Calculated properties

We ran r2SCAN+rVV10 on W2Mo2S3Se5 (P3m1) and found that its computed lowest direct bandgap is 0.751 eV.
When β-quartz GeO2 (P6222) is calculated with PBE+D3, the cell volume per atom is 16.7 Å3/atom. In the lab, GeO2 (P42/mnm) shows a volume of 9.22 Å³/atom (diffraction).
When ordered Hf₀.₂Ti₀.₈N (R3̄m, No. 166) is calculated with DFT-PBE, the C33 is 473.9 GPa, the C44 is 197.0 GPa, the Voigt-Reuss-Hill Poisson ratio ν_VRH is 0.228, the polycrystalline longitudinal sound velocity is 8.323 km s⁻¹, the isotropic aggregate V_S is 4.941 km s⁻¹ and the Debye temperature Θ_D from the average sound velocity is 755.1 K.
We ran DFT-PBE on BiNb₂SbS₄ (P3̄m1, No. 164) and found that its cell volume per atom is 21.6 Å3/atom.
We ran DFT-PBE on ordered Ga₀.₂₅Al₀.₇₅ (C2/m, No. 12) (+1.5% biaxial strain in the (001) plane) and found that its mean density of states in a window of roughly ±0.2 eV centred on E_F is 0.407 states/eV per atom, its strain energy per atom is 2.437 meV per atom and its average in-plane stress (tensile positive) is 1.596 GPa.
When MoAl5 (R-3c) is calculated with DFT-PBE, the mean density of states in a window of roughly ±0.4 eV centred on E_F is 0.249 states/eV per atom.
We ran DFT (LDA) on MgGa₂O₄ (R3m, No. 160) (remark: doubtful: it includes the strain energy of another functional's geometry) and found that its structural energy difference relative to the Fd3̄m form is 14.02 meV per atom.
We ran rev-vdW-DF2 on ordered Cd₀.₅Zn₀.₅S (P6̄m2, No. 187) and found that its cell volume per atom is 25.8 Å3/atom.
When ordered Si₀.₅Sn₀.₅ (P6₃/mmc, No. 194) is calculated with PET-OMAD-S (machine-learned potential), the C44 is 26.03 GPa.
When MoReS₆ (P4/m, No. 83) (at 6 GPa) is calculated with DFT-PBEsol, the mean density of states in a window of roughly ±0.2 eV centred on E_F is 0.344 states/eV per atom.
We ran PET-OMAD-S (machine-learned potential) on AlSn (P-6m2) (-4.5% uniaxial strain along [0001], other dimensions held) and found that its strain energy per atom is 20.94 meV per atom and its σ (uniaxial, tension positive) is -6.493 GPa.
We ran DFT (LDA) on Ge₂Y₂Te₅ (P3̄m1, No. 164) and found that its harmonic mean of the directional hole effective masses is 0.394 m_0.